HSE06 gives Al2Cu2S2TeSe (Cm) a mean atomic volume of 19.7 Å³/atom. r2SCAN+SOC gives Ta2W4Nb (R-3m) a mean atomic volume of 16.6 Å³/atom. r2SCAN+D3(BJ) gives ScZn3GaSe6 (R3m) a mean atomic volume of 23.2 Å³/atom. r²SCAN predicts that TiCu2Al3 (P4/mmm) has a mean atomic volume of 13.9 Å³/atom. PBEsol gives CoGa2Se4 (I-42m) (+1.5% biaxial strain in the (001) plane) a mean atomic volume of 23.1 Å³/atom. PBEsol gives Mo6SnPt (Pm-3) a mean atomic volume of 15.7 Å³/atom. rVV10 predicts that HfTiO6 (Pm) has a mean atomic volume of 11.1 Å³/atom. r2SCAN+rVV10 predicts that RuRh2Pt (I-4m2) (+1.5% uniaxial strain along [001]) has a mean atomic volume of 14.0 Å³/atom. r²SCAN gives ZnTiN2 (I-42d) (+4.5% biaxial strain in the (001) plane) a mean atomic volume of 12.3 Å³/atom. r²SCAN gives Ge5C (P21) (+1.5% uniaxial strain along [010]) a mean atomic volume of 17.3 Å³/atom. PBEsol gives wurtzite BeSe (P63mc) a mean atomic volume of 17.0 Å³/atom. LAK gives ZrTiPt2Si2 (P-4m2) (-4.5% biaxial strain in the (001) plane) a mean atomic volume of 17.6 Å³/atom. r²SCAN predicts that Mg2Cd2HgSeTe4 (Cm) has a mean atomic volume of 33.3 Å³/atom. HSE06 predicts that zinc-blende SiGe (F-43m) (+2.4% biaxial strain in the (111) plane) has a mean atomic volume of 22.2 Å³/atom. MACE-MPA-0+D3(BJ) (machine-learned potential) predicts that Rh3P3I4Cl2 (Cm) has a mean atomic volume of 24.6 Å³/atom. PBEsol predicts that WMo5 (C2/m) has a mean atomic volume of 15.4 Å³/atom. PET-OMAD-S (machine-learned potential) gives Hf2ZrTaSi2 (Fmm2) a mean atomic volume of 17.7 Å³/atom. OFR2 gives CrB-type NbB a mean atomic volume of 11.3 Å³/atom. Experiment gives NbB (Cmcm) a volume of 11.39 Å³/atom (diffraction). PBEsol gives HgN2 (C2/m) (remark: doubtful: two programs disagree under PBEsol) a mean atomic volume of 25.6 Å³/atom. optB88-vdW gives TiSn2S3Se3 (P3m1) a mean atomic volume of 24.1 Å³/atom. r2SCAN+rVV10 predicts that Mg2Al2Te4Se (P-3m1) (-1% uniaxial strain along [1-100]) has a mean atomic volume of 28.3 Å³/atom. r2SCAN+SOC gives BeCd3SeTe3 (Cm) a mean atomic volume of 30.2 Å³/atom. LDA predicts that InZn2Sn (Fm-3m) has a mean atomic volume of 19.6 Å³/atom. PBEsol predicts that Y3NiCu2Al3 (P-62m) has a mean atomic volume of 18.3 Å³/atom.